First-principles data

r2SCAN predicts that rhombohedral lithium erbium sulfide (LiErS2) in #166 has a formation energy from the elements of -2.13 eV/atom.

r2SCAN predicts that orthorhombic SrPtZn intermetallic in #62 has a formation energy from the elements of -0.77 eV/atom.

PBEsol gives orthorhombic hafnium gallium oxide (Hf3GaO) in #63 a formation energy from the elements of -1.33 eV/atom.

r2SCAN+rVV10 predicts that trigonal HgSbP in #156 has a formation energy from the elements of 0.12 eV/atom.

HSE06+D3 gives ScInTe3 in Cmc21 a formation energy from the elements of -0.85 eV/atom.

r2SCAN gives C49 titanium disilicide in #63 a formation energy from the elements of -0.54 eV/atom. When TiSi2 (Fddd) is measured, the formation enthalpy is -171 kJ/mol, or -0.591 eV/atom (solute-solvent drop calorimetry).

r2SCAN gives triclinic copper tantalum oxide (Cu3Ta2O8) in #2 a formation energy from the elements of -1.98 eV/atom.

r2SCAN+rVV10 gives tetragonal indium tin selenide (In2SnSe) in #122 a formation energy from the elements of -0.28 eV/atom.